rhombohedral RuAlCl6 (space group R-3m) (+2% uniaxial strain parallel to [0001]) was studied in HSE06 hybrid DFT (remark: not the ground state), where its calculated band gap equals 2.25 eV. Within HSE06+D3, monoclinic SnBr3 (space group C2/m) is found to have a volume per atom of 43.8 Å³ per atom. SOD-MgO was studied in PET-OMAD-S (machine-learned potential), where its bulk modulus B equals 97 GPa. When MgO (Fm-3m) is measured, the bulk modulus is 164 GPa. InSn (space group P4/mmm) (at 1 GPa) was studied in HSE06 hybrid DFT, where its volume per atom equals 26.6 Å³ per atom.